Simulation summary

Crystal, Symmetry, Theory, Shear modulus of elasticity [GPa], Elastic modulus [GPa], experimental value
ThSb3N, P21/m, r2SCAN+rVV10, 31, 80, -
Y2Th2UO10, R-3m, r2SCAN, 85, 222, -
rhombohedral Ba1 Bi3 K3 S8 Sr1, "R-3m, No. 166", r2SCAN+rVV10, 27, 69, -
Pd7PtIn2Al2, Pm, r2SCAN+rVV10, 49, 135, -
Os2Te3Se, P21, r2SCAN+rVV10, 101, 247, -
monoclinic Br1 Mn1 Se15 W7, "Cm, No. 8", r2SCAN+rVV10, 30, 74, -
triclinic Fe1 P4 Si6, "P1, No. 1", r2SCAN, 84, 199, -
tetragonal Al1 H1 O2, "I4/m, No. 87", r2SCAN, 55, 143, "Al1 H1 O2 (Pmn21): shear modulus 145.2 GPa (single crystal, Brillouin scattering)"
SrLaAlTiO6, F-43m, r2SCAN, 125, 310, -
dmitryivanovite (CaAl2O4), -, r2SCAN, 49, 124, -
rhombohedral C13 Ta15, "R-3m, No. 166", r2SCAN, 200, 496, -
orthorhombic Ga1 In1 O3, "Pnma, No. 62", LDA, 87, 230, -
Ni3Si, P63/mmc, r2SCAN, 79, 213, Ni3Si (Pm-3m): Young's modulus 139.3 GPa
monoclinic Al7 Mg4 Na15 O30 Sn4, "C2, No. 5", r2SCAN, 86, 211, -
PbV2O7, P-31c, r2SCAN+U, 21, 50, -
rhombohedral Ba1 Cl1 F15 Pd7, "R3, No. 146", r2SCAN, 26, 72, -